Computed values

GLLB-SC run on Ag2LiCl2Br in P3m1, +1.5% biaxial strain in the (0001) plane (remark: doubtful) finished: harmonic average of the effective mass of holes over crystal directions = 1.283 m0
DFT (PBEsol) run on monoclinic Ge2STe in Cm finished: volume = 22.7 Å³/atom
RPBE run on trigonal NbLiO3 (remark: doubtful: it includes the strain energy of another functional's geometry) finished: energy relative to the R-3c phase = -27.12 meV per atom
DFT (PBE) run on cubic PtHfSi in F-43m finished: volume = 19.0 Å³/atom; vs experiment: PtHfSi (Pnma): volume 15.91 Å³/atom (diffraction)
HSE06@PBE run on monoclinic AlGa7P3As5 in Cm, -1.5% uniaxial strain parallel to [001] finished: calculated lowest direct bandgap = 1.471 eV
rev-vdW-DF2 run on monoclinic Sn2OH2 in C2/m, -0.75% (010) biaxial strain finished: calculated band-gap energy = 0.35 eV
DFT (PBE) run on rhombohedral TaGe2Sb in R3m finished: volume = 21.6 Å³/atom
r2SCAN meta-GGA run on orthorhombic InCuF4 in Cmmm finished: magnetic moment per atom = 0.02 μB per atom
DFT-LDA run on Pb2HgSe3 in Immm finished: frequency of the lowest Γ-point optical mode (negative values denote imaginary frequencies) = 13.29 cm^-1
PET-OMat-S (machine-learned potential) run on monoclinic AlMgPO5 in P21/c finished: volume = 12.8 Å³/atom
DFT (PBE) run on tetragonal WHfTe8 in P422 finished: ΔE_f = -0.24 eV per atom
r2SCAN meta-GGA run on cubic ZrSnSr2O6 in Fm-3m finished: calculated band-gap energy = 4.98 eV